{"compound": "Tl2Cd2(SO4)3", "space_group": "P213", "method": "vdW-DF2", "formation energy [eV atom⁻¹]": -1.4}
{"compound": "plattnerite (PbO2)", "method": "optB88-vdW", "formation energy [eV atom⁻¹]": -1.0, "experiment": "formation enthalpy -277.4 kJ/mol (plattnerite, 298.15 K)"}
{"compound": "russellite Bi2WO6", "method": "r²SCAN", "formation energy [eV atom⁻¹]": -1.8, "experiment": "formation enthalpy -1441 kJ/mol, or -1.659 eV/atom (oxide-melt solution calorimetry)"}
{"compound": "LuAu2", "space_group": "I4/mmm", "method": "OFR2", "formation energy [eV atom⁻¹]": -0.9}
{"compound": "B1 TaC", "method": "r²SCAN", "formation energy [eV atom⁻¹]": -0.7, "experiment": "formation enthalpy -34.1 kcal/mol (298.15 K)"}
{"compound": "CsCl-type LaMg", "method": "r²SCAN", "formation energy [eV atom⁻¹]": -0.1, "experiment": "formation enthalpy -5.7 kcal/mol (298 K)"}
{"compound": "Pb2NbO2(SeO3)2Cl", "space_group": "P2_1", "method": "B3LYP", "remark": "it relaxed far from the starting structure", "formation energy [eV atom⁻¹]": -1.5}
{"compound": "CaMg2", "space_group": "P6_3/mmc", "method": "HSEsol", "formation energy [eV atom⁻¹]": -0.1, "experiment": "formation enthalpy -40.2 kJ/mol (Laves phase, 298 K, Sn solution calorimetry)"}
{"compound": "LuIr2", "space_group": "Fd-3m", "method": "MS2", "formation energy [eV atom⁻¹]": -0.8}
{"compound": "ScNi", "space_group": "Pm-3m", "method": "HSE06", "formation energy [eV atom⁻¹]": -0.5, "experiment": "formation enthalpy -89.4 kJ/mol (powder, direct synthesis calorimetry)"}
{"compound": "B2 ScAl", "space_group": "Pm-3m", "method": "r²SCAN", "formation energy [eV atom⁻¹]": -0.5}
{"compound": "AlI3", "space_group": "P2_1/c", "method": "PBEsol", "formation energy [eV atom⁻¹]": -0.6, "experiment": "formation enthalpy -72.8 kcal/mol (298 K)"}
{"compound": "rocksalt BaO", "method": "vdW-DF-cx", "formation energy [eV atom⁻¹]": -2.7, "experiment": "formation enthalpy -553.5 kJ/mol"}
{"compound": "BiTeCl", "space_group": "P63mc", "method": "PBEsol", "formation energy [eV atom⁻¹]": -0.6, "experiment": "formation enthalpy -165.2 kJ/mol, or -0.5709 eV/atom (298 K, from decomposition vapour pressure data)"}
{"compound": "spinel CdCr2Se4", "method": "vdW-DF2", "formation energy [eV atom⁻¹]": -0.6}
{"compound": "rhombohedral SbI3", "space_group": "R-3", "method": "r2SCAN+D4", "formation energy [eV atom⁻¹]": -0.4, "experiment": "formation enthalpy -98 kJ/mol, or -0.254 eV/atom (trigonal)"}
{"compound": "beta-Ga2Se3", "space_group": "Cc", "method": "HSE06+D3", "formation energy [eV atom⁻¹]": -0.7, "experiment": "Ga2Se3 (cubic, F-43m): formation enthalpy -408.8 kJ/mol (298 K)"}
{"compound": "CsCuS6", "space_group": "P-1", "method": "PBE+D3", "formation energy [eV atom⁻¹]": -0.4}
{"compound": "YCl3", "space_group": "C2/m", "method": "HSE06", "formation energy [eV atom⁻¹]": -2.5, "experiment": "formation enthalpy -1000 kJ/mol, or -2.5911 eV/atom (single crystal, 298 K)"}
{"compound": "Ru2VGe", "space_group": "Fm-3m", "method": "revPBE", "formation energy [eV atom⁻¹]": -0.3}
{"compound": "Na2O2", "space_group": "P-62m", "method": "r2SCAN+rVV10", "formation energy [eV atom⁻¹]": -1.2, "experiment": "formation enthalpy -512.9 kJ/mol, or -1.329 eV/atom (298 K, Kubaschewski thermochemical tables)"}
{"compound": "Rh2FeSn", "space_group": "I4/mmm", "method": "r2SCAN+D4", "formation energy [eV atom⁻¹]": -0.4}
{"compound": "CsCl-type CsAu", "space_group": "Pm-3m", "method": "optB88-vdW", "formation energy [eV atom⁻¹]": -0.5}
{"compound": "VOCl", "space_group": "Pmmn", "method": "BEEF-vdW", "formation energy [eV atom⁻¹]": -1.9, "experiment": "formation enthalpy -607 kJ/mol, or -2.097 eV/atom (298.15 K)"}
{"compound": "δ-MoN", "space_group": "P6_3mc", "method": "rVV10", "formation energy [eV atom⁻¹]": -0.4, "experiment": "MoN (phase not stated): formation enthalpy -70 kJ/mol"}
{"compound": "Mn3Sn", "space_group": "P6_3/mmc", "method": "RPBE", "formation energy [eV atom⁻¹]": 0.1}
{"compound": "SrAl2O4", "space_group": "P21", "method": "PBE", "formation energy [eV atom⁻¹]": -3.0, "experiment": "formation enthalpy -2325 kJ/mol (298 K, Barin's thermochemical tables)"}
{"compound": "Pt2B", "space_group": "P6_3/mmc", "method": "HSE06+D3", "formation energy [eV atom⁻¹]": -0.2}
{"compound": "bixbyite-type Tl2O3", "method": "HSE06", "formation energy [eV atom⁻¹]": -0.6, "experiment": "formation enthalpy -390.6 kJ/mol (298 K)"}
{"compound": "A15 V3Ir", "method": "revPBE", "formation energy [eV atom⁻¹]": -0.5}
{"compound": "AgIO3", "space_group": "Pca2_1", "method": "HSE06+D3", "formation energy [eV atom⁻¹]": -0.2, "experiment": "formation enthalpy -171.1 kJ/mol (298 K)"}
{"compound": "HgCl2", "space_group": "Pnma", "method": "revPBE+D3", "formation energy [eV atom⁻¹]": -0.7, "experiment": "formation enthalpy -55 kcal/mol (HgCl2 type, 298 K)"}